Calculations on TiFe₃In₂ (#123) with PBEsol yield a volume of 14.4 Å³/atom.
Calculations on BaLaNO (Pca21) with LDA (remark: doubtful: it includes the strain energy of another functional's geometry) yield a formation energy of -2.16 eV/atom.
With HSE06, we obtain for CdZnSSe (#186) (under biaxial strain of +2% in the (10-10) plane) a theoretical band gap of 2.04 eV. Experimentally, Cd0.5Zn0.5S0.5Se0.5 (wurtzite, P63mc) has a band gap of 2.45 eV (film, 300 K, optical transmission).
With PBEsol, we obtain for CsKWBr₆ (#216) a density of 4.938 g/cm³, a mean distance to the nearest neighbour of 2.773 Å, a lattice constant a of 10.40 Å and a mean distance from the W site to its 6 nearest neighbours of 2.515 Å.
With r2SCAN, we obtain for TaNb₃Ni₈Cu₄ (#42) a longest distance from Ni to its first shell of neighbours of 2.642 Å.
With PBEsol, we obtain for C40 VSi2 (P6222) (-1% uniaxial strain along [0001]) a density of states within about 0.2 eV of the Fermi level of 0.569 states/eV per atom, an energy relative to the unstrained cell of 1.749 meV/atom and a uniaxial stress, positive in tension of -4.635 GPa.
Calculations on HfZrMn₃Ge₄ (#42) with PBEsol yield a density of states within about 0.2 eV of the Fermi level of 0.434 states/eV per atom, a spin polarisation near the Fermi level of 6.42 % and a largest spin moment on one atom of 2.041 μB.
With rMS-RPBEl, we obtain for In₂Au₄SbBi (#69) a density of states within about 0.4 eV of the Fermi level of 0.374 states/eV per atom.
With TASK, we obtain for InCdTiCl6 (P312) (remark: doubtful) an electron effective mass of 2.66 m_e.
With HSE06+D3, we obtain for ScCl₃ (#59) (lattice parameters set to YCl₃ values) a mean distance to the nearest neighbour of 2.565 Å and a mean distance from the Sc site to its 6 nearest neighbours of 2.567 Å.
With vdW-DF-C09, we obtain for Na₂YLaTe₄ (#10) (remark: doubtful: it includes the strain energy of another functional's geometry) a formation energy of -1.39 eV/atom.
With PET-OMat-S (machine-learned potential), we obtain for MnFe₂In (#123) (remark: without LO-TO splitting) a highest zone-center phonon of 262 cm-1.